r2SCAN+U predicts that NiMg4O5 in I4/m has a theoretical least direct gap of 4.38 eV.
r2SCAN+rVV10 predicts that BC8N in P3m1 has a volume of 9 Å³/atom.
GGA-PBE predicts that MnLaN2 in I-42d has a formation energy of -0.7 eV/atom.
r²SCAN predicts that NiSr2SiO5 in P4/mmm has a formation energy of -2.5 eV/atom.
r²SCAN predicts that HgFe2BaAs2 in P4mm has a magnetic moment of 0.0 μB/atom.
r²SCAN predicts that Hf7W2C8 in P-3m1 (no spin) has a volume of 12 Å³/atom.
GGA-PBE gives NaSrBi in P-62m a magnetic moment of 0.0 μB/atom.
GGA-PBE predicts that MgTm2S4 in Fd-3m has a formation energy of -1.9 eV/atom.
r²SCAN gives Cu8K3Se6 in C2/m a volume of 20 Å³/atom. Experiment gives it a volume of 20.60 Å³/atom (293 K, diffraction).
r²SCAN gives Mn2Sr3As2Te2 in R-3m a lead of parallel spins over the best other order of -243 meV per magnetic atom.
r²SCAN gives Bi2ZnYLi in P63/mmc a volume of 27 Å³/atom.
r2SCAN+U gives VSrNaO4 in P3 a volume of 14 Å³/atom.
r²SCAN predicts that Ir2Na4Cs4O9 in C2/m has a volume of 18 Å³/atom.
r²SCAN gives cubic elpasolite LaNaCs2Br6 a theoretical band gap of 4.5 eV.
r²SCAN gives LiNa2PO4 in Cmc21 a volume of 12 Å³/atom.
r2SCAN+rVV10 predicts that Ni2ZnF6 in P-31m has a density of 5.05 g/cm³, an energy above competing phases of 25 meV/atom and a cohesive energy of 4.23 eV/atom.
r²SCAN gives RhAgRb2F6 in Fm-3m a volume of 16 Å³/atom.
HSEsol gives Cs2SiP2 in Ibam a theoretical least direct gap of 2.28 eV, a density of 3.69 g/cm³ and an energy above competing phases of -132 meV/atom.
HSEsol gives AgCs2Cl4 in I4/mmm a density of 3.85 g/cm³ and an energy above competing phases of 21 meV/atom.
GGA-PBE gives AlVHf in Cmcm a magnetic moment of 0.0 μB/atom.
DD-r2SCANH with spin-orbit coupling predicts that MgPb2F6 in I4/mmm has an excess of the least direct gap over the band gap by DD-r2SCANH of 0.02 eV.
HSE predicts that La2CuAuSe4 in P2/c has a theoretical least direct gap of 1.79 eV.
HSE gives BeSi2B2 in P-4m2 a theoretical band gap of 0.0 eV.
DD-r2SCANH with spin-orbit coupling predicts that KGe2N3 in Pbcn has an excess of the least direct gap over the band gap by DD-r2SCANH of 0.08 eV.